Simulation summary

Q: What does r²SCAN give for H1 Na1 Se1 [No. 160]?
A: The DOS effective mass of electrons m_de is 0.29 m0, the lightest principal electron mass is 0.27 m0, the electron effective mass in the heaviest direction is 0.34 m0, the splitting between the lowest and next conduction bands at the conduction band minimum is 3.65 eV, the hole density-of-states effective mass is 5.32 m0 and the smallest principal effective mass of holes is 0.95 m0.

Q: What does HSE give for Rb3AuGe4 [Pmmn]?
A: The atomic volume is 33.9 Å³/atom.
Experiment gives Rb3AuGe4 (Pmmn) a volume of 32.68 Å³/atom (diffraction).

Q: What does anisotropic Eliashberg theory in PBEsol give for Ag2 Al1 Sc1 [No. 225]?
A: The anisotropic Eliashberg T_c is 0.0 K.

Task: estimate the HSE result for CuBeGe2SiAs5 [P1].
Answer: net spin moment 0.00 Bohr magnetons per atom

Q: What does r2SCAN+rVV10 give for I3 Pt1 [No. 15]?
A: The τ_4ph⁻¹/τ_tot⁻¹ for heat-carrying modes (r2SCAN-BTE, T = 300 K) is 11 % and the highest principal lattice thermal conductivity (LTC) at room temperature from an r2SCAN phonon BTE calculation is 1.07 W m-1 K-1.

Task: estimate the HSE06 with spin-orbit coupling result for As2 Cd2 Pb1 [No. 164].
Answer: E_g (HSE06+SOC) 0.07 eV, E_inv (HSE06, negative for inverted bands) 0.07 eV and topological bandgap E_g,topo (HSE06) 0.00 eV

Q: What does r²SCAN give for Na1 Nb3 O9 Zn1 [No. 9]?
A: The calculated bandgap energy is 2.28 eV.

Q: What does PBEsol, harmonic give for Be1 Sn1 Th1 [No. 109] (element: Sn)?
A: The lowest Γ-point optical phonon frequency (PBEsol, negative if imaginary) is 88 cm^-1, the highest Γ-point phonon frequency without LO-TO splitting (PBEsol) is 508 cm^-1, the lowest phonon frequency at cell-doubling q-points (PBEsol, negative if imaginary) is 54 cm^-1, the largest imaginary phonon frequency from PBEsol (shown as negative, 0 if none) is 0 cm^-1, the ω_max (PBEsol phonons) is 508 cm^-1 and the ⟨ω_ph⟩ from PBEsol is 209 cm^-1.

Q: What does r2SCAN, from the optical spectrum give for Ga1 Mg3 [No. 139]?
A: The plasma frequency of the Drude term is 6.68 eV.

Q: What does PBEsol, Reuss's bound at 300 K give for Ni3InAs [Pbcm]?
A: The bulk modulus in the Reuss approximation at room temperature calculated with the PBEsol functional is 148 GPa.

Task: estimate the r2SCAN, of the electrons alone, at long wavelengths result for Mo3 O15 Te2 [No. 9].
Answer: index of refraction 2.326 and refractive index anisotropy (Δn) 0.239

Task: estimate the r²SCAN result for Mg1 O6 Pb2 W1 [No. 146].
Answer: theoretical density 9.33 g/cm³, formation energy ΔE_cp relative to the most competing phases 6 meV/atom and energy of cohesion 5.33 eV per atom
When Mg1 O6 Pb2 W1 (C2221) is measured, the density is 9190 kg/m³.